Calculated properties

Formula, Symmetry, System, lab value, Theory, Result
tungsten digermanide (WGe2), P6_222, -, -, SevenNet-0 (machine-learned potential), formation energy per atom 0.01 eV/atom
Sn3S2Se4, P-3m1, P-3m1 atomic arrangement with 17% mixed pairs, -, HSEsol, computed E_g (direct) 1.706 eV
Nb2MoWS6Se2, P1, -, -, r²SCAN+D3(BJ), lattice parameter a 6.409 Å; b 6.581 Å; c-axis length 6.585 Å; mass per unit volume 5.893 g cm⁻³; nearest-neighbor distance averaged over all atoms 2.436 Å; shortest Nb–neighbor distance in the first coordination shell 2.442 Å
AuAgKFrTe2, P3m1, -, -, PET-MAD-S 1.6 (machine-learned potential), mean atomic volume 35.0 Å^3/atom
MnWP2, P63/mmc, -, -, r2SCAN, density of states within about 0.2 eV of the Fermi energy 0.437 states/eV per atom; highest spin magnetic moment among all atomic sites 2.621 μ_B
CoPd, P4/mmm, -, "CoPd (alloy, Fm-3m): ordered moment = 2 μB (for Co, neutron diffuse scattering)", PBEsol, density of states within about 0.2 eV of the Fermi energy 1.214 states/eV per atom; average band velocity magnitude at E_F 3.198 10⁵ m/s; spin polarization near E_F -75.92 %; highest spin magnetic moment among all atomic sites 1.856 μ_B
HfCuSiAs, P4/nmm, -, -, LDA, density of states within about 0.2 eV of the Fermi energy 0.182 states/eV per atom
hafnium germanate (HfGeO4), P2_1/c, -, HfGeO4 (I41/a): volume = 10.34 Å³/atom (diffraction), PBEsol, mean atomic volume 10.8 Å^3/atom
Al4NiPtRu2, P4mm, lattice parameters set to Ru2CoNiAl4 values, -, HISS+SOC, computed VBM–CBM gap 0.00 eV
carbon dioxide (CO2), P4_2/mnm, -, -, LDA, computed E_g (direct) 6.815 eV
NbSc2NaO6, R3, -, -, PBEsol, conduction-band effective mass 2.52 m_0
MgPb4SSe4, I4/m, +0.5% biaxial strain in the (001) plane, -, r2SCAN, mean atomic volume 27.6 Å^3/atom